According to DFT (r2SCAN), Nb2VC2 (R-3m) has a V/N of 12.0 Å³ per atom.

At the DFT (r2SCAN) level, CuGeAsTe (Pmn21) shows a G of 30 GPa and a Young's modulus E of 78 GPa.

According to r²SCAN+rVV10, monoclinic HfSe3 (P21/m) has a largest principal value of the lattice thermal conductivity tensor at room temperature from r²SCAN with van der Waals interactions of 8.0 W/(m K).

At the DFT (r2SCAN) level, the (001) surface of HoTiFe8Co3 (Imm2) shows a specific surface energy of 2.26 J/m2.

At the r²SCAN+rVV10 level, rhombohedral TlHfSe2 (R-3m) (remark: with spin-orbit coupling) shows an energy relative to competing phases of 52 meV/atom.

At the DD-r²SCANH with spin-orbit coupling level, orthorhombic Nb2AsS10 (P21212) shows a smallest vertical gap relative to the band gap E_g, both from DD-r2SCANH of 0.07 eV.

At the r²SCAN+rVV10, from the Fermi surface level, Nb6GaSn (Pm-3) shows an average plasma frequency of 3.74 eV.

According to hybrid DFT (HSE06), Bi3ScMo2O12 (C2/c) has a κ_lat (a axis, 300 K, HSE06 BTE) of 1.40 W/(m K), a lattice thermal conductivity along the b axis at room temperature from the Boltzmann transport equation with HSE06 of 0.93 W/(m K), a c-axis κ_l at room temperature obtained by solving the BTE at the HSE06 level of 1.77 W/(m K), a κ-weighted median phonon MFP (HSE06, BTE, 300 K) of 9.7 nm, a HSE06-BTE average κ_lat at room temperature with no isotope scattering of 1.33 W/(m K) and a proportion of heat-carrying phonon scattering due to 4-phonon interactions at room temperature (Peierls-Boltzmann equation, HSE06 hybrid functional) of 11.4 %.

At the DFT (r2SCAN) level, CdAsP (I212121) shows a theoretical electronic band gap of 0.83 eV.

According to hybrid DFT (HSE06), monoclinic BaAgBiSe3 (P21/m) has a highest zone-centre vibrational wavenumber from HSE06, excluding the LO shift of 160 cm-1, an absolute Raman efficiency of the dominant line above 50 cm⁻¹ at the HSE06 level of 1879.4 10⁻⁹ per cm and steradian, a sum of HSE06 scattering efficiencies of all Raman peaks above 50 cm⁻¹ excluding longitudinal optical phonons of 6168.5 10⁻⁹ per cm and steradian, an area of the dominant Raman line normalised to that of the whole spectrum, from the HSE06 hybrid functional of 30 % and a HSE06 Raman shift of the most intense line of 160 cm-1.

At the DFT (r2SCAN) level, orthorhombic Mn8Sn5 (Pnma) (remark: the magnetic order is undecided) shows a maximum local magnetic moment of 3.98 μB, a net magnetization of 0.01 T, a magnitude of the spin polarisation of the Fermi-level density of states of 18 % and an energy of the lowest non-ferromagnetic order relative to the ferromagnetic state of -7 meV per magnetic atom.

At the DFT (r2SCAN) level, tetragonal Ga2SiS (I-42d) shows a r2SCAN Boltzmann-transport lattice thermal conductivity κ_l along the best-conducting direction at room temperature of 13.38 W/(m K).

According to linear response in r²SCAN, hexagonal Sc3GaN2 (P63/mmc) has an EPC constant λ of 1.16.

At the DFT (r2SCAN) level, Nd2MgO4 (Pnma) shows a D_calc of 6.26 g/cm3 and an energy relative to competing phases of 232 meV/atom.

At the r²SCAN+rVV10 level, monoclinic ZnTiNb2O8 (C2/c) shows a magnetic moment per atom of 0.00 Bohr magnetons per atom.

At the r²SCAN+rVV10 level, a (10-2)-oriented surface of monoclinic SbTe5 (P2/m) shows a specific surface energy of 0.32 J/m2.

According to HSE06, on the structure from r²SCAN+U, beta-Mn2V2O7 (C2/m) has an optical dielectric constant of 4.96.

At the hybrid DFT (HSE06) level, rhombohedral AlGeSe (R-3m) shows a theoretical minimum direct band gap of 1.41 eV.

At the DFT (r2SCAN) level, a (0001)-oriented surface of hexagonal NaBC (P63/mmc) (remark: may be polar) shows a specific surface energy of 1.77 J/m2.

According to r²SCAN+rVV10, Ag3InGa2Se6 (I-4) has a D_calc of 5.71 g/cm3, an energy relative to competing phases of 1 meV/atom and a cohesive energy per atom of 3.38 eV atom⁻¹.

At the hybrid DFT (HSE06) level, N2S3O (Cc) shows a theoretical electronic band gap of 2.99 eV.

At the r²SCAN+D4 level, zircon-type ScPO4 (I41/amd) shows a theoretical electronic band gap of 5.24 eV. As measured, ScPO4 (I41/amd) has a band gap of 7.2 eV.

At the r²SCAN+rVV10 level, a (130)-oriented surface of monoclinic Zn3Al2Te6 (C2) shows a specific surface energy of 0.52 J/m2.

At the DFT (r2SCAN) level, tetragonal BaGe2P2 (P42mc) shows an E_f of -0.63 eV atom⁻¹.

According to hybrid DFT (HSE06), monoclinic Sr2Ga2GeO7 (P21) (temperature: 300) has a κ_L along the highest-κ_L direction (BTE, HSE06, 300 K) of 2.23 W/(m K), a HSE06-BTE average κ_lat at room temperature with no isotope scattering of 2.02 W/(m K), a proportion of heat-carrying phonon scattering due to 4-phonon interactions at room temperature (Peierls-Boltzmann equation, HSE06 hybrid functional) of 14.0 %, a κ-weighted median phonon MFP (HSE06, BTE, 300 K) of 33.4 nm, a κ_lat (a axis, 300 K, HSE06 BTE) of 1.78 W/(m K) and a lattice thermal conductivity along the b axis at room temperature from the Boltzmann transport equation with HSE06 of 2.23 W/(m K).

At the r²SCAN+rVV10 with the gap of HSE06, with independent particles level, hexagonal In4Te3S (P63mc) shows a largest principal refractive index at 1550 nm of 3.54.

According to DFT (r2SCAN), melilite-type Sr2ZnSi2O7 has an E_f of -3.02 eV atom⁻¹.

At the Boltzmann equation in r²SCAN level, MgZnS2 (Pna21) (temperature: 300) shows an orientation-averaged phonon thermal conductivity at room temperature from r²SCAN Boltzmann transport calculations of 12.60 W/(m K), a lowest principal lattice thermal conductivity at room temperature from the phonon Boltzmann equation with r2SCAN force constants of 11.70 W/(m K), a ratio of maximum to minimum directional lattice thermal conductivity at room temperature from the Boltzmann transport equation with the r2SCAN functional of 1.18, a mean fractional phonon linewidth ⟨Γ/ω⟩ at room temperature from r²SCAN of 1.0 % and a coherence fraction κ_C/(κ_P + κ_C) at room temperature from r2SCAN BTE calculations of 1.34 %.

At the DFT (r2SCAN) level, rhombohedral Fe4CoAl2 (R-3m) shows a theoretical electronic band gap of 0.00 eV.

At the Boltzmann equation in r²SCAN, with Pt's mass set to 106.4 level, orthorhombic SrPt3O6 (Cmmm) (temperature: 300, mass of: Pt, mass: 106.4) shows a relative coherence contribution to the lattice thermal conductivity at room temperature (BTE, r2SCAN, one element's mass changed) of 0.51 %, a four-phonon scattering fraction for heat-carrying modes at room temperature from the Boltzmann transport equation with r2SCAN and an altered atomic mass for one element of 7.2 %, a Λ_50 at room temperature (phonon BTE, r2SCAN, mass of one element changed) of 152.8 nm, a κ_L along a at room temperature (BTE, r2SCAN, one element's mass modified) of 34.22 W/(m K), a b-axis lattice thermal conductivity at room temperature (BTE, r2SCAN) with the atomic mass of one element changed of 32.96 W/(m K) and a phonon thermal conductivity in the c direction at room temperature from the BTE with r2SCAN force constants and one element assigned a different mass of 42.76 W/(m K).

According to DFT (r2SCAN), rhombohedral Ca4Al2Si2O11 (R-3c) has a V/N of 10.8 Å³ per atom.

At the DFT (r2SCAN) level, a (211)-oriented surface of cubic In2Ti2O7 (Fd-3m) shows a specific surface energy of 0.83 J/m2.